Simulation summary

crystal; symmetry; system; theory; remark; calculated energy band gap [eV]; measured
GaLi₂BS₄; I4̄; constrained to the Li₂ScBS₄ lattice; HSE06; -; 4.5; -
Mg₃CaAs₂N₆; P1; -; HISS+SOC; -; 4.8; -
Ta2GeSi3; Cm; on the lattice of W2GeSi3; HSE06; -; 0.0; unstrained TaGe0.5Si1.5 (alloy): band gap = 0 eV (metallic, no gap)
FeBa₂O₂F₂; I4/mmm; -; r2SCAN; -; 0.0; -
Ga₂ZnRu; P4/mmm; -; LDA (VWN); -; 0.0; -
Sb₂Se₂Te; R3̄m; uniaxial strain ∥ [112̄0]: -3%; LDA; -; 0.0; -
LiRb₂AsF₆; Fm3̄m; -; WC; -; 4.6; -
CdIn₂S₄ (cadmium indium sulfide); I4̄2m; shear strain of +4.5% between the [001] and [100] directions; HSE06; -; 2.3; unstrained CdIn2S4 (Fd-3m): band gap = 2.28 eV (300 K, indirect, absorption)
SnMgPAs; I2₁2₁2₁; -; M06-HF; -; 5.5; -
AlGa₃P₂Sb₂; R3m; uniaxial strain ∥ [112̄0]: +2.4%; LDA; -; 0.0; -
ZnIn₂GeN₄; Pm; -; HSE06; -; 1.0; -
TaPTe; C2/m; -; SG4; -; 0.0; -
Al₃InP₄; P4̄m2; pressurized to 1 GPa; GW (G0W0@HSE06); -; 2.5; -
wolframite-type MgWO4; P2/c; +1.6% biaxial strain in the (001) plane; WC; -; 3.4; unstrained MgWO4 (wolframite, monoclinic, P2/c): band gap = 4.06 eV
NbTaGe; I4mm; -; AM05; -; 0.0; -
Bi2OS2; Ibam; +1.5% shear strain between [100] and [001]; HSE06; -; 2.1; unstrained Bi2OS2 (tetragonal layered, CeOBiS2 type, P4/nmm): band gap = 0.99 eV (powder, diffuse reflectance)
BAl4As4Sb; I-4m2; -; HSE06; -; 1.0; -
AuYBa₂O₆; Fm3̄m; -; HSE06; -; 3.3; -
HgMg3Se3Te; P3m1; +2.4% biaxial strain in the (11-20) plane, other dimensions held; HSE06; -; 1.1; -
Al₆Co₄NbTa; I4/mmm; (100) plane strained biaxially by -1%; HSE06; -; 0.0; -
ZrTaSeTe3; P3m1; -; HSE06+D3(BJ); -; 0.0; -
InSc₂Mg; Pmmm; -; r2SCAN; -; 0.0; -
LaSbO₃; R3m; -; PBEsol+D3(BJ); -; 3.5; -
SnGe2Si5; Pmm2; -; mBJ; -; 0.9; -
alpha-gallium fluoride; -; -; PBEsol; -; 5.0; band gap = 9.6 eV (rhombohedral)
Zr₃SSe₅; P3m1; (0001) plane strained biaxially by -1%; HSE06+D3(BJ); -; 0.6; -
YO2; P-1; -; optB88-vdW; -; 0.0; -
In₂CuAgSe₄; I4̄; shear strain of +3% between the [001] and [100] directions; HSE06; -; 0.8; In2CuAgSe4 (alloy, I-42d): band gap = 1.14 eV (film, optical absorption)
KCoO2; P4/nmm; -; HSE06; not the ground state; 2.8; -
SrBaC₄; P1̄; -; HSE06; -; 3.5; -
Al₃B₂N₄Sb; R3m; -; HSE06; -; 0.0; -
MgSrGe; Pnma; -; revM06; -; 1.5; -